First-principles data

Calculations on CaSc2Te4 (C2/m) with r2SCAN+rVV10 yield a mass per unit volume of 4.81 g/cm³, an energy above the convex hull of competing phases of 16 meV atom⁻¹ and a cohesive energy (E_coh) of 4.52 eV/atom.

Calculations on a Zr3BiN(130) slab (Cmcm) with r2SCAN meta-GGA yield a hydrogen adsorption energy calculated with the r²SCAN functional of -1.34 eV, a sulfur adsorption energy calculated with the r²SCAN functional of -3.57 eV and a r2SCAN-calculated ΔΔE_ads(H − S) of 2.23 eV.

With r2SCAN meta-GGA, we obtain for Ta4N5 (I4/m) an atomic volume of 11.2 Å³ per atom.

Calculations on a cobalt atom occupying an iron lattice site (Co(Fe)) in FeSbS (P21/c) with r2SCAN, against HSE06's band edges yield a donor transition level of the dopant below the conduction-band minimum of 0.48 eV, an energy separation between the deepest defect level and the nearest band edge of 0.48 eV and an acceptor level above the VBM of 1.26 eV.

With a hybrid's calculation of manganese's light (HSE06 ΔSCF on r2SCAN+U's structure, scaled to measurement), we obtain for MgAl2SiN4 (I-42m) a photon energy of Mn(II) emission of 1.951 eV.

Calculations on Ti2RuAl (P4/mmm) with r2SCAN meta-GGA yield an atomic volume of 15.1 Å³ per atom.

Calculations on Ba24MnMo7O48 (P1) with r2SCAN meta-GGA yield a ΔHf of -2.76 eV/atom.

Calculations on CaPbAl4O8 (Imm2) with G₀W₀@r2SCAN (with r2SCAN's spin-orbit coupling added) yield a calculated direct bandgap Eg,dir (G0W0 with SOC) of 5.95 eV and a calculated energy of the minimum direct gap above Eg in G₀W₀ with SO coupling of 0.06 eV.

Calculations on YCrO3 (Pnma) with r2SCAN+rVV10 yield a shear modulus G of 107 GPa and an elastic modulus of 275 GPa.

Calculations on a Cu2SeBr(100) slab (I-42d) with r2SCAN+rVV10 yield a work function Φ of 5.84 eV.

With r2SCAN+rVV10, we obtain for Gd2Hf2O7 (Fd-3m) a largest local moment of 6.85 μB, a μ0M of 0.00 T and a magnetic energy difference ΔE = E_other − EFM (lowest-energy other order) of -2 meV per magnetic atom.

With r2SCAN meta-GGA, we obtain for Mn2CoGe (Imm2) a minimum site-exchange energy of two unlike atoms of 0.20 eV.